First-principles data

Task: estimate the PET-MAD-S 1.6 (machine-learned potential) result for monoclinic Au8Ag3 (space group C2/m).
Answer: bulk modulus B 114 GPa

Q: What does WC give for cubic YRu (space group Pm-3m) (ε_[111] = -2.25%, uniaxial)?
A: The calculated band gap Eg is 0.00 eV.

As measured, MoC (phase not stated) has a Debye temperature of 620 K.
Q: What does vdW-DF-cx give for γ-MoC (space group P-6m2)?
A: The elastic Debye temperature θD is 812.0 K.

Q: What does PBEsol give for tetragonal Fe7Sn (space group I4/mmm)?
A: The polycrystalline shear wave velocity is 2.989 km s⁻¹ and the elastic Debye temperature θD is 434.2 K.

Measurements on unstrained LaGa2 (P6/mmm) find a volume of 23.72 Å³/atom (293 K, diffraction).
Task: estimate the MS2 result for hexagonal LaGa2 (space group P6/mmm) (ε_[1-100] = +2%, uniaxial).
Answer: cell volume per atom 23.7 Å³ per atom

Task: estimate the PBEsol result for orthorhombic Ti5NbFe6 (space group Immm).
Answer: formation energy -0.41 eV atom⁻¹

Task: estimate the LDA result for GeSi5 (space group P-3m1) (remark: doubtful: the gap is so narrow that the bands may be inverted).
Answer: orientationally averaged effective hole mass (harmonic average) 0.181 m0

Task: estimate the PBEsol result for cubic Ru2FeAl (space group Fm-3m) (moments aligned ↑↑↓↓).
Answer: magnetization M 0.00 μB per atom

Task: estimate the DD-r²SCANH result for Ba2GaNbO6 (space group Fm-3m).
Answer: calculated smallest valence-to-conduction band gap at the same k-point 5.552 eV

Q: What does r2SCAN give for hexagonal Ti3Pt3Si2Ge (space group P-6)?
A: The formation energy is -0.97 eV atom⁻¹.

Q: What does PBEsol give for tetragonal BaLuFe2O5 (space group P4/mmm)?
A: The calculated band gap Eg is 0.00 eV.

Q: What does r²SCAN+rVV10 give for Zr6CrSb2 (space group P-62m)?
A: The average DOS within approximately ±0.2 eV of the Fermi level is 0.838 states/eV per atom.

Q: What does PBEsol give for ZnGeO3 (space group R-3c)?
A: The formation energy is -1.60 eV atom⁻¹.

Q: What does AM05 give for Nb3TiSi2Sn2 (space group P-6m2) (remark: doubtful: it includes the strain energy of another functional's geometry)?
A: The relative energy E_rel (reference: P3m1 ordering) is 0.378 meV/atom.

Q: What does PET-OMat-S (machine-learned potential) give for rhombohedral Ni3Au2Ga2 (space group R-3m)?
A: The wavenumber of the lowest-lying optical phonon at the Brillouin zone centre (negative if imaginary) is 59.21 cm⁻¹.

Task: estimate the r2SCAN result for trigonal CoNiV2Sb4 (space group P-31m).
Answer: average DOS within approximately ±0.4 eV of the Fermi level 0.731 states/eV per atom and relative energy E_rel (reference: P-3m1 ordering) -2.199 meV/atom

Task: estimate the LDA result for tetragonal Sc2Cu2Sn (space group P4/mbm).
Answer: formation energy -0.51 eV atom⁻¹

Q: What does r2SCAN give for rhombohedral Ti3MoSi4C8 (space group R3m)?
A: The average DOS within approximately ±0.4 eV of the Fermi level is 0.220 states/eV per atom.

Task: estimate the TM result for KBe4As2P (space group C2/m).
Answer: formation energy -0.22 eV atom⁻¹

Q: What does PBEsol+DMFT give for tetragonal NbAg5 (space group P4/mmm)?
A: The calculated band gap Eg is 0.00 eV.

Q: What does SCAN+rVV10 give for La3Al15Zr5O37 (space group Cc) (remark: doubtful: it includes the strain energy of another functional's geometry)?
A: The formation energy is -3.47 eV atom⁻¹.

Q: What does TASK give for orthorhombic Fr4AuBr3 (space group Cmmm) (remark: doubtful)?
A: The orientationally averaged effective hole mass (harmonic average) is 2.304 m0.

Q: What does PBEsol give for orthorhombic SrCo2Ga2 (space group Fddd)?
A: The formation energy is -0.23 eV atom⁻¹.

Q: What does HSE06 give for orthorhombic SnVF5 (space group Immm) (AFM, alternating (110) planes)?
A: The maximum local spin moment is 1.637 Bohr magnetons.